PBEsol gives sodium cadmium selenide (Na2Cd3Se4) [P-43m] a formation energy of -0.7 eV/atom.
PBEsol gives Sr2GeTiO6 [P-3m1] a hole mass (harmonic mean over directions) of 1.723 m_e.
PBE+D3(BJ) predicts that montroydite (HgO) has a volume of 17 Å³/atom. Experimentally, HgO (Pnma) has a volume of 16.07 Å³/atom (diffraction).
PBE gives Ti3Pd3GeSi2 [P-62m] (biaxially strained by -1.2% in the (0001) plane) a volume of 15 Å³/atom.
rev-vdW-DF2 predicts that tolbachite (CuCl2) [C2/m] has a volume of 21 Å³/atom. Measurements on it find a volume of 21.92 Å³/atom (diffraction).
LDA+SOC predicts that TiTaRu2 [Fm-3m] (at 6 GPa) (remark: doubtful) has a density of states within about 0.2 eV of the Fermi level of 0.845 states/eV per atom.
HSE03 gives HgPbSTe [R3m] a calculated smallest direct gap of 0.559 eV.
PBE gives sodium iron aluminum silicide (NaFe3AlSi) [Immm] a largest spin moment on one atom of 2.200 μB.